Simulation summary

Si5C4Ge [R3m, rhombohedral], at 5 GPa | PBEsol (remark: doubtful: the cell's symmetry or starting geometry may have kept it from a lower structure) | D(E) averaged from about 0.2 eV below to about 0.2 eV above EF 0.231 states/eV per atom
layered LiNiO2 [R-3m], -1.5% biaxial strain in the (0001) plane | PBEsol (remark: doubtful: the average over energy may be far from the value at the Fermi level itself, and can even change the other way) | D(E) averaged from about 0.2 eV below to about 0.2 eV above EF 0.607 states/eV per atom
Sn3Ge3Si4 [Imm2], +0.75% uniaxial strain along [010] | PBE (remark: doubtful) | D(E) averaged from about 0.2 eV below to about 0.2 eV above EF 0.098 states/eV per atom
TiVGe2Si2 [F222, orthorhombic], keeping the HfTiGe2Si2 lattice | rev-vdW-DF2 | D(E) averaged from about 0.2 eV below to about 0.2 eV above EF 0.469 states/eV per atom
WReSe2Te2 [P-6m2] | PBE | D(E) averaged from about 0.2 eV below to about 0.2 eV above EF 0.429 states/eV per atom
ZrVN2 [P4/mmm] | PBEsol (remark: not the ground state) | D(E) averaged from about 0.2 eV below to about 0.2 eV above EF 0.758 states/eV per atom | average Fermi velocity 3.696 10⁵ m/s | spin polarization near the Fermi level 44.42 % | maximum local spin moment 1.088 μB
C16 FeZr2 | PBEsol | D(E) averaged from about 0.2 eV below to about 0.2 eV above EF 1.007 states/eV per atom
B1 HfN | PBEsol | D(E) averaged from about 0.2 eV below to about 0.2 eV above EF 0.300 states/eV per atom | average Fermi velocity 11.01 10⁵ m/s | Voigt–Reuss–Hill shear modulus 171.9 GPa | modulus of elasticity (Hill average) 431.0 GPa | elastic modulus C11 649.0 GPa | elastic modulus C12 112.6 GPa; vs experimental value: shear modulus 202 GPa (cubic), Young's modulus 464 GPa (NaCl type), C11 679 GPa (rock salt), C12 119 GPa (295 K, neutron scattering)
Ni6FeMn [P4/mmm, tetragonal], -3% biaxial (001) strain at constant perpendicular cell length | PBEsol | D(E) averaged from about 0.2 eV below to about 0.2 eV above EF 0.791 states/eV per atom | spin polarization near the Fermi level -23.43 % | maximum local spin moment 3.058 μB | elastic strain energy 31.08 meV per atom | mean in-plane stress σ∥ (positive = tensile) -16.71 GPa
Ni2RuGe [Fm-3m, cubic], keeping the RuNi2Sn lattice | PBE | D(E) averaged from about 0.2 eV below to about 0.2 eV above EF 1.399 states/eV per atom | average Fermi velocity 2.128 10⁵ m/s | spin polarization near the Fermi level -38.55 % | maximum local spin moment 0.924 μB
Si7C3 [R3m, rhombohedral], biaxially strained by -1.5% in the (0001) plane | PBE | D(E) averaged from about 0.2 eV below to about 0.2 eV above EF 0.236 states/eV per atom | mean in-plane stress σ∥ (positive = tensile) -2.782 GPa
NiPt2CoSi2 [R3m, rhombohedral], at 3 GPa | SCAN | D(E) averaged from about 0.2 eV below to about 0.2 eV above EF 0.585 states/eV per atom